| Formula | Space group | Case | Method | Remark | E_f [eV/atom] | measured |
|---|---|---|---|---|---|---|
| PdNi3Ge2Si2 | Pm | - | PET-OMat-S (machine-learned potential) | - | -0.39 | - |
| GeH2 | P212121 | - | r²SCAN+rVV10 | - | 0.38 | - |
| D03 Fe₃Ga | Fm3̄m | moments aligned ferromagnetically | TPSS | doubtful: it includes the strain energy of another functional's geometry | -0.13 | - |
| Na2NiO2 | Immm | - | PBEsol | - | -1.25 | - |
| Mg₃Zn₅S₈ | Pm | - | MACE-MPA-0+D3(BJ) (machine-learned potential) | - | -1.05 | - |
| AgThCuS3 | Cmcm | - | PBEsol | - | -1.01 | - |
| β-NaS | P6₃/mmc | - | PBE | doubtful: it includes the strain energy of another functional's geometry | -0.83 | formation enthalpy = -398 kJ/mol for Na2S2 (powder, 298.15 K, experimental value quoted from the National Bureau of Standards tables) |
| Ba₂ZrTiO₆ | Fm3̄m | initial space group: Fm-3m | PBEsol | - | -3.29 | - |
| Rb₂VMo₃O₁₂ | C2 | - | PBE+U | - | -2.21 | - |
| BiRuO₃ | R3c | - | PBEsol | - | -0.99 | - |
| Ba3Ca | P63/mmc | - | PBEsol | - | 0.10 | - |
| TaMnGa₂ | Cmmm | - | PBE | doubtful: it includes the strain energy of another functional's geometry | -0.08 | - |
| dolomite-type BaB₂TiO₆ | R3̄ | - | r2SCAN | - | -3.07 | - |
| Ni₂InSb | P2₁ | - | PBEsol | - | -0.05 | - |
| GaAlAs₂ | Cm | - | MACE-MPA-0 (machine-learned potential) | - | -0.42 | - |
| Mg8Fe3Sn | P63cm | - | PBE | - | 0.19 | - |